{"formula": "Rb₂S₂", "sg": "P6̄2m", "xc": "r2SCAN", "magnetic moment [μB per atom]": 0.00}
{"formula": "2H-TaSe₂(0001) surface", "xc": "r2SCAN+rVV10", "WF [eV]": 5.59, "experiment": "TaSe2 (P63/mmc): work function 5.5 eV (film, 4 layers, in-situ ultraviolet photoemission)"}
{"formula": "CoSnF₆", "sg": "R3̄", "xc": "r2SCAN+U", "largest local moment [Bohr magnetons]": 2.66, "net magnetization [T]": 0.00, "E(lowest non-FM order) − E(FM) [meV per magnetic atom]": -1}
{"formula": "Li₂Fe(CO₃)₂", "sg": "P2₁/c", "xc": "HSE06", "computed direct gap E_g^dir [eV]": 4.27, "density ρ [g/cm^3]": 2.22}
{"formula": "Cr₈O₂₁", "sg": "P1̄", "xc": "r2SCAN+U", "largest local moment [Bohr magnetons]": 2.27, "net magnetization [T]": 0.00, "E(lowest non-FM order) − E(FM) [meV per magnetic atom]": -15}
{"formula": "B1 YS", "xc": "r2SCAN", "density ρ [g/cm^3]": 4.76, "energy relative to the most stable decomposition products [meV atom⁻¹]": -27, "DOS(E_F) [per eV per atom]": 0.45, "experiment": "density 4.83 g/cm³"}
{"formula": "Sr₂O(CN₂)", "sg": "C2/c", "xc": "diffusion Monte Carlo on cohesion (with LDA's fixed nodes)", "atomisation energy per atom calculated with diffusion QMC [eV per atom]": 5.44}
{"formula": "Hf2Ni2Si3", "sg": "Cmcm", "xc": "PBEsol+DMFT at 600 K with a fixed double counting, paramagnetic", "charge gap of the paramagnetic DMFT solution [eV]": 0.0, "mass enhancement m*/m from DFT+DMFT": 1.11, "DMFT-calculated electronic heat capacity coefficient per f.u. [mJ/(mol K²)]": 6.5, "largest DMFT instantaneous local moment m_inst along the spin quantisation axis [Bohr magnetons]": 0.99, "largest persistent on-site moment along one axis in the paramagnetic DMFT solution [Bohr magnetons]": 0.05}
{"formula": "MgMo₃S₄(0 0 1) surface", "sg": "P1", "xc": "r2SCAN", "remark": "may be polar", "γ_surf [J/m2]": 0.67}
{"formula": "MoPd₈(1 0 0) surface", "sg": "I4/mmm", "xc": "r2SCAN", "γ_surf [J/m2]": 1.89}
{"formula": "TaNiH₃", "sg": "Cmcm", "xc": "r2SCAN", "formation energy per atom [eV per atom]": -0.11}
{"formula": "Hf₇ZrO₁₆", "sg": "P1̄", "xc": "r2SCAN", "incompressibility [GPa]": 204}
{"formula": "ZrCoGe₂", "sg": "P4/nmm", "xc": "r2SCAN+DMFT at 600 K with a fixed double counting, paramagnetic", "charge gap of the paramagnetic DMFT solution [eV]": 0.0, "mass enhancement m*/m from DFT+DMFT": 1.21, "DMFT-calculated electronic heat capacity coefficient per f.u. [mJ/(mol K²)]": 5.2, "largest DMFT instantaneous local moment m_inst along the spin quantisation axis [Bohr magnetons]": 1.41, "largest persistent on-site moment along one axis in the paramagnetic DMFT solution [Bohr magnetons]": 0.16}
{"formula": "YTeBr", "sg": "Pmmn", "xc": "r2SCAN+rVV10", "shear modulus of elasticity [GPa]": 11, "Young's modulus [GPa]": 29}
{"formula": "Ba3SiI2", "sg": "Fddd", "xc": "r2SCAN", "density ρ [g/cm^3]": 4.30, "energy relative to the most stable decomposition products [meV atom⁻¹]": -37, "cohesive energy (E_coh) [eV per atom]": 3.56}
{"formula": "HIO3", "sg": "P212121", "xc": "r2SCAN+rVV10", "density ρ [g/cm^3]": 4.89, "energy relative to the most stable decomposition products [meV atom⁻¹]": -1, "cohesive energy (E_coh) [eV per atom]": 3.00, "experiment": "density 4.63 g/cm³ (single crystal, 293 K, ultrasonic velocity)"}